CuSe (P6₃mc)
functional: MACE-MPA-0 (machine-learned potential)
remark: doubtful: it includes the strain energy of another functional's geometry
structural energy difference relative to the P63/mmc form: 14.08 meV atom⁻¹

InSb
functional: DFT (r2SCAN)
VRH shear modulus G: 22.23 GPa
Hill-averaged Young's modulus: 56.85 GPa
c11: 62.75 GPa
c12: 32.82 GPa
c44: 28.99 GPa
VRH Poisson's ratio: 0.279
experiment: shear modulus = 24.2 GPa (zincblende, isotropic polycrystal average), Young's modulus = 61.9 GPa (zincblende, isotropic polycrystal average), C11 = 69.18 GPa (zincblende, extrapolated to 0 K from 4.2 K, at 10 MHz, ultrasound), C12 = 36.49 GPa (single crystal, 298 K), C44 = 30.2 GPa (cubic ZnS structure), Poisson's ratio = 0.298 (isotropic average of measured elastic constants)

Ge₃N₄ (I4̄3d)
functional: rVV10
computed energy band gap: 1.85 eV

Cr₃Hf₃C₄ (P3m1)
functional: MACE-MPA-0 (machine-learned potential)
ΔHf: -0.32 eV/atom

ordered ZnS₀.₇₅Se₀.₂₅ (P3m1)
functional: r2SCAN+D4
low-frequency dielectric constant: 8.6

In2AlGaMg2O8 (Pm), +3% uniaxial strain along [001]
functional: DFT (PBE)
average electron effective mass: 0.26 m0

wurtzite ZnTe (P63mc)
functional: optB88-vdW
bulk elastic modulus: 44 GPa
experiment: ZnTe (F-43m): bulk modulus = 51 GPa

alpha-Li₂O, (110)-plane biaxial strain: +2.4%
functional: DFT (PBE)
computed energy band gap: 4.88 eV
experiment: unstrained Li2O (Fm-3m): optical gap = 6.6 eV (optical absorption)